{"formula": "ordered In₀.₂₅Ga₀.₇₅P₀.₂₅As₀.₅Sb₀.₂₅", "sg": "No. 1", "xc": "LAK", "remark": "doubtful: it includes the strain energy of another functional's geometry", "heat of formation [eV atom⁻¹]": -0.39}
{"formula": "AgSbS16F6", "sg": "C2/c", "case": "at 1 GPa", "lab value": "AgSbS16F6 (C2/c) at ambient pressure: volume 21.92 Å³/atom (diffraction)", "xc": "rVV10", "volume per atom [Å3/atom]": 20.5}
{"formula": "VReSe₄", "sg": "No. 8", "xc": "HSE06+D3(BJ)", "volume per atom [Å3/atom]": 18.7}
{"formula": "Hf3In2", "sg": "R-3m", "case": "at 2 GPa", "xc": "HSE06", "DOS within ~0.2 eV of E_F [states/eV per atom]": 0.611}
{"formula": "SnHgZn₂S₄", "sg": "No. 121", "case": "-3% biaxial strain parallel to (001)", "xc": "PET-MAD-S 1.6 (machine-learned potential)", "elastic strain energy [meV/atom]": 6.473, "average in-plane stress (tensile positive) [GPa]": -1.485}
{"formula": "MgMnSe₂", "sg": "No. 115", "case": "under an applied pressure of 6 GPa", "xc": "PBEsol", "length of lattice vector a [Å]": 4.069, "c-axis lattice parameter [Å]": 5.556, "ρ_calc [g/cm^3]": 4.283, "average distance from each atom to its closest neighbor [Å]": 2.452, "shortest bond length from Mg to its first coordination sphere [Å]": 2.487, "distance from magnesium to the furthest atom in its first coordination sphere [Å]": 2.487}
{"formula": "In₂Bi₃Sb", "sg": "No. 187", "xc": "PBEsol", "remark": "doubtful: the k-mesh, or the interpolation on it, may be too coarse", "volume per atom [Å3/atom]": 29.1}
{"formula": "Tl₂SeCl₄Br₂", "sg": "No. 139", "case": "-1.5% biaxial strain parallel to (001)", "xc": "PBEsol", "volume per atom [Å3/atom]": 26.7}
{"formula": "ErIrSi₃", "sg": "No. 107", "xc": "PET-OMat-S (machine-learned potential)", "elastic stiffness c44 [GPa]": 54.05, "VRH Poisson's ratio": 0.331, "longitudinal wave speed c_L in a polycrystal [km/s]": 4.757, "aggregate shear-wave velocity V_S [km/s]": 2.390, "Debye temperature (elastic) [K]": 310.0}
{"formula": "SrHg₂Sn₂", "sg": "No. 11", "xc": "LDA (VWN)", "DOS within ~0.2 eV of E_F [states/eV per atom]": 0.236}
{"formula": "C₁₈H₈N₄Te₂", "sg": "No. 12", "case": "-2% biaxial strain parallel to (001)", "xc": "r2SCAN", "DOS within ~0.4 eV of E_F [states/eV per atom]": 0.134}
{"formula": "IrSnSe₄", "sg": "No. 10", "case": "fixed IrSnS₄ cell", "xc": "LDA", "DOS within ~0.2 eV of E_F [states/eV per atom]": 0.330}
{"formula": "ZrHf₄Co", "sg": "No. 123", "case": "uniaxial strain ε = +2.4% along [001]", "xc": "r2SCAN+SOC", "theoretical E_g [eV]": 0.00}
{"formula": "Ba₂ZnGa", "sg": "No. 44", "xc": "LDA", "volume per atom [Å3/atom]": 28.3}
{"formula": "MgCu₂SiS₄", "sg": "No. 31", "case": "+1% biaxial strain parallel to (001)", "xc": "SevenNet-l3i5 (machine-learned potential)", "elastic strain energy [meV/atom]": 1.443, "average in-plane stress (tensile positive) [GPa]": 1.208}
{"formula": "Pb₃HgTe₄", "sg": "No. 1", "case": "P1-ordered, unlike-pair fraction 46%", "xc": "PET-OMat-S (machine-learned potential)", "isotropic shear modulus μ (Hill approximation) [GPa]": 12.89, "Young's modulus E in the Hill approximation [GPa]": 32.35, "maximum zone-centre phonon frequency ω_max of the modelled cell [cm⁻¹]": 154.8, "energy relative to the C2/m ordering [meV/atom]": -2.095, "VRH Poisson's ratio": 0.255, "longitudinal wave speed c_L in a polycrystal [km/s]": 2.245}
{"formula": "Sr₂NiAuAl₄", "sg": "No. 38", "case": "-3% biaxial (001) strain at constant perpendicular cell length", "xc": "r2SCAN", "theoretical E_g [eV]": 0.00}
{"formula": "Ta₂MoO₈", "sg": "No. 35", "case": "+0.8% biaxial strain parallel to (100)", "xc": "SevenNet-l3i5 (machine-learned potential)", "elastic strain energy [meV/atom]": 1.823, "average in-plane stress (tensile positive) [GPa]": 2.458}
{"formula": "ordered CsTe₀.₇₅Se₀.₂₅", "sg": "No. 6", "xc": "LDA", "remark": "doubtful: it includes the strain energy of another functional's geometry", "heat of formation [eV atom⁻¹]": -0.91}
{"formula": "HfPt₂S₆", "sg": "No. 12", "xc": "PBEsol", "theoretical direct band gap [eV]": 1.054}
{"formula": "Co₂AlSi₂", "sg": "No. 164", "case": "-3% biaxial (0001) strain at constant perpendicular cell length", "xc": "HSE06", "theoretical E_g [eV]": 0.00}
{"formula": "Lu₃IrCo₂", "sg": "No. 164", "case": "fixed Sc₃IrCo₂ cell", "xc": "PBEsol", "DOS within ~0.4 eV of E_F [states/eV per atom]": 0.454, "near-E_F spin polarization [%]": 2.97, "maximum atom-resolved spin moment [Bohr magnetons]": 0.233}
{"formula": "Ni₈B₃C", "sg": "No. 89", "case": "+2.4% biaxial strain parallel to (110)", "xc": "HSE06", "volume per atom [Å3/atom]": 8.7}
{"formula": "TiCo₄Ir", "sg": "No. 216", "xc": "vdW-DF-C09", "magnetization M [μB per atom]": 0.96}
{"formula": "Mn₂Fe₃Pt₂Ni", "sg": "No. 25", "case": "under an applied pressure of 6 GPa", "xc": "PBEsol", "remark": "not the ground state; doubtful: it relaxed to a cell whose proportions differ from the given one's by over 8%", "DOS within ~0.2 eV of E_F [states/eV per atom]": 1.030, "near-E_F spin polarization [%]": 15.68, "maximum atom-resolved spin moment [Bohr magnetons]": 2.127}
{"formula": "Zr₃Co₂Sn₃", "sg": "No. 189", "xc": "r2SCAN", "volume per atom [Å3/atom]": 19.0}
{"formula": "BiGaO₃", "sg": "No. 99", "xc": "r2SCAN+D3(BJ)", "heat of formation [eV atom⁻¹]": -1.74}
{"formula": "RbIrAsO6", "sg": "P312", "xc": "vdW-DF-C09", "magnetization M [μB per atom]": 0.13}
{"formula": "ordered In₀.₃₇₅Ga₀.₆₂₅As₀.₈₇₅Sb₀.₁₂₅", "sg": "No. 6", "xc": "LAK", "remark": "doubtful: it includes the strain energy of another functional's geometry", "heat of formation [eV atom⁻¹]": -0.38}
{"formula": "Ca₂NbIrO₆", "sg": "No. 225", "xc": "HSE06", "CBM effective mass [m_0]": 0.96}
{"formula": "BaLi4As2", "sg": "R-3m", "xc": "SCAN+rVV10", "volume per atom [Å3/atom]": 20.3}
{"formula": "Nb₅Ta", "sg": "No. 189", "case": "fixed Hf₅Ta cell", "xc": "WC", "theoretical E_g [eV]": 0.00}